We ran HSE06 on tetragonal OsTl2 in I4/mmm and found that its computed electronic band gap is 0.00 eV. When rhombohedral NbSe12Y6 in R-3 is calculated with HSE06, the computed electronic band gap is 0.00 eV. When AuCuGa2O4 in P-6m2 (on the lattice of AgCuGa2O4) is calculated with HSE06, the computed electronic band gap is 1.43 eV. When monoclinic BiRuSe in P21/c is calculated with HSE06, the computed electronic band gap is 0.95 eV. We ran AM05 on tetragonal Pt4Ru2Sc3Zr3 in I4/mmm and found that its computed electronic band gap is 0.00 eV. When rhombohedral Pb3Si4 in R-3m is calculated with optPBE-vdW, the computed electronic band gap is 0.00 eV. When tetragonal AgInSnTe4 in I-4 is calculated with DD-r2SCANH, the computed electronic band gap is 1.38 eV. When monoclinic S2Sn2SrTe in C2 is calculated with AM05, the computed electronic band gap is 0.37 eV. We ran HSE06 on trigonal CdMg5Te6 in P31m and found that its computed electronic band gap is 2.95 eV. We ran CAM-B3LYP on trigonal Hf4S6Se4Ti in P3m1 (ε_[1-100] = +1%, uniaxial) and found that its computed electronic band gap is 3.43 eV. When orthorhombic AlGa2In2P5 in Imm2 is calculated with HSE06, the computed electronic band gap is 2.26 eV. When hexagonal CHf2Mg in P63/mmc (at the lattice parameters of MgTi2C) is calculated with sX-LDA, the computed electronic band gap is 0.00 eV. We ran HSE06 on trigonal Bi2O6Sr in P-31m and found that its computed electronic band gap is 2.77 eV. Measurements on Bi2O6Sr (P-31m) find an optical gap of 2.0 eV (diffuse reflectance). When tetragonal HfNiZn in I4mm is calculated with r2SCAN+rVV10, the computed electronic band gap is 0.00 eV. We ran LDA+SOC on cubic AsFrN2 in Fd-3m (remark: doubtful: so small a gap may close between the k-points) and found that its computed electronic band gap is 0.07 eV. We ran MS-PBEl on cubic RhRuTa2 in Fm-3m and found that its computed electronic band gap is 0.00 eV. We ran HISS+SOC on rhombohedral AlGa2InSb4 in R3m and found that its computed electronic band gap is 0.52 eV. We ran r2SCAN on rhombohedral Mo3Ta4 in R-3m and found that its computed electronic band gap is 0.00 eV. We ran r2SCAN on tetragonal BaEu3Zn2 in P4mm and found that its computed electronic band gap is 0.00 eV. When tetragonal Ga2GeS in I-42d is calculated with HSE06, the computed electronic band gap is 1.57 eV. We ran HSE06 on cubic CsK2Sb (under biaxial strain of -3% in the (001) plane) and found that its computed electronic band gap is 1.65 eV. In experiments on unstrained CsK2Sb (Fm-3m), the band gap is 1.0 eV. When YAuAgIn in F-43m is calculated with LDA, the computed electronic band gap is 0.00 eV. We ran HSE03 on trigonal AgAlSe2 in P3m1 (at the lattice parameters of AgAlS2) and found that its computed electronic band gap is 1.71 eV. As measured, unstrained AgAlSe2 (I-42d) has a band gap of 2.55 eV. We ran PBEsol on monoclinic As2GaIn3N2 in Cm and found that its computed electronic band gap is 0.00 eV.